Calculated properties

Task: estimate the DFT-PBEsol result for InGa<sub>4</sub>Sb<sub>5</sub> [#160] ((0001) biaxial strain, ε = +2%).
Answer: cell parameter along the c axis 53.11 Å, crystal density 5.437 g/cc, nearest-neighbor distance averaged over all atoms 2.671 Å, distance from gallium to the closest atom in its first coordination shell 2.648 Å, longest Ga–neighbour distance in the first coordination sphere 2.706 Å and strain perpendicular to the (0001) plane -1.125 %

Q: What does DFT-PBE give for AgScS<sub>2</sub> [#160]?
A: The Voigt–Reuss–Hill shear modulus is 23.58 GPa, the Hill Young's modulus E<sub>H</sub> is 63.37 GPa, the elastic stiffness c11 is 100.2 GPa, the elastic stiffness c12 is 39.70 GPa and the elastic stiffness c13 is 48.54 GPa.

Q: What does DFT (LDA) give for 1T-TiSe2 [P-3m1] (+0.75% biaxial strain in the (0001) plane)?
A: The calculated band gap E<sub>g</sub> is 0.00 eV.
When unstrained TiSe2 (1T, normal state (1x1x1), P-3m1) is measured, the band gap is 0.08 eV (300 K, ARPES).

Q: What does DFT-PBE give for Se [P3121] (at 4.5 GPa)?
A: The calculated band gap E<sub>g</sub> is 0.25 eV.
When Se (hexagonal, P3121) at ambient pressure is measured, the band gap is 1.74 eV (300 K, direct).

Task: estimate the DFT (LDA) result for YGaAl<sub>2</sub>N<sub>4</sub> [#12] (+1% axial strain along [100] at fixed cross-section).
Answer: harmonic average of the effective mass of holes over crystal directions 0.476 m₀, total energy per atom referenced to zero strain 1.470 meV per atom and uniaxial stress σ (positive in tension) 4.717 GPa

Q: What does WC give for 2H-CuGaO<sub>2</sub> (-1.5% biaxial strain in (0001), no Poisson relaxation)?
A: The min. optical phonon freq. at Γ (imag. as negative) is 39.88 1/cm.

Task: estimate the PET-MAD-S 1.6+D3(BJ) (machine-learned potential) result for Al<sub>2</sub>SeS [#187].
Answer: atomic volume 23.2 Å^3/atom

Task: estimate the DFT (LDA) result for alpha-MoB2 [P6/mmm] (+2.25% shear strain between [0001] and [11-20]) (remark: doubtful: differences from other cells or methods may come from unequal k-meshes, smearings or other settings).
Answer: min. optical phonon freq. at Γ (imag. as negative) 291.1 1/cm

Task: estimate the DFT-PBEsol result for BaNi2As2 [C2/m] (-0.8% biaxial strain in the (001) plane).
Answer: a 11.91 Å, b lattice parameter 4.078 Å, cell parameter along the c axis 4.166 Å, crystal density 7.032 g/cc, nearest-neighbor distance averaged over all atoms 2.526 Å and distance from nickel to the closest atom in its first coordination shell 2.323 Å

Q: What does DFT (r2SCAN) give for WMo<sub>2</sub>N<sub>3</sub> [#164] ((0001) biaxial strain, ε = +3%)?
A: The calculated band gap E<sub>g</sub> is 0.00 eV.

Task: estimate the DFT-PBE result for Mg<sub>2</sub>SnS<sub>4</sub> [#62] (uniaxially strained by -1.2% along [010]).
Answer: harmonic average of the effective mass of holes over crystal directions 0.737 m₀, total energy per atom referenced to zero strain 0.676 meV per atom and uniaxial stress σ (positive in tension) -0.776 GPa

Task: estimate the PET-MAD-S 1.6 (machine-learned potential) result for InB<sub>3</sub>Sb<sub>4</sub> [#215] (remark: without LO-TO splitting).
Answer: highest-frequency Γ mode without LO–TO splitting 536 1/cm

Task: estimate the WC result for Heusler MgNi<sub>2</sub>In.
Answer: calculated band gap E<sub>g</sub> 0.00 eV

Task: estimate the DFT-PBE result for In<sub>2</sub>Ga<sub>2</sub>SeTe<sub>3</sub> [#42] (uniaxially strained by +1.5% along [010]).
Answer: longest Te–neighbour distance in the first coordination sphere 2.685 Å and average transverse strain -0.297 %

Q: What does HSE06@PBE give for NaLaZr2O6 [Fm-3m]?
A: The calculated minimum direct band gap is 4.833 eV.

Task: estimate the DFT (r2SCAN) result for zinc-blende CdS [F-43m].
Answer: energy difference ΔE with respect to the P63mc phase 1.16 meV per atom

Task: estimate the PW91 result for TaNbC<sub>2</sub> [#156].
Answer: near-Fermi-level density of states (DOS, window half-width ≈ 0.4 eV) 0.338 states/eV per atom

Task: estimate the DFT (LDA) result for C15 MgZn2 [Fd-3m].
Answer: near-Fermi-level density of states (DOS, window half-width ≈ 0.2 eV) 0.240 states/eV per atom

Q: What does DFT-PBEsol give for zinc-blende SiGe [#216] ((001) biaxial strain, ε = -2.25%)?
A: The atomic volume is 20.9 Å^3/atom.

Task: estimate the DFT-PBEsol result for orthorhombic In2Sb2SeSTe4 [Imm2].
Answer: near-Fermi-level density of states (DOS, window half-width ≈ 0.2 eV) 0.355 states/eV per atom

Q: What does DFT-PBE give for Mg4Cd4S5Se3 [R3m]?
A: The electron band mass is 0.17 m₀.

Task: estimate the DFT-PBE result for InGa<sub>2</sub>SbAs<sub>2</sub> [#156].
Answer: ΔH<sub>f</sub> -0.23 eV per atom

Task: estimate the hybrid DFT (HSE06) result for Pb<sub>2</sub>HfTiO<sub>6</sub> [#25] (+1% biaxial strain in (001), no Poisson relaxation).
Answer: calculated band gap E<sub>g</sub> 3.63 eV

Task: estimate the GFN1-xTB (tight binding) result for R8 Ge [#148] ((0001) biaxial strain, ε = +2.4%).
Answer: atomic volume 23.1 Å^3/atom
When unstrained Ge (Fd-3m) is measured, the volume is 22.64 Å³/atom (298 K, diffraction).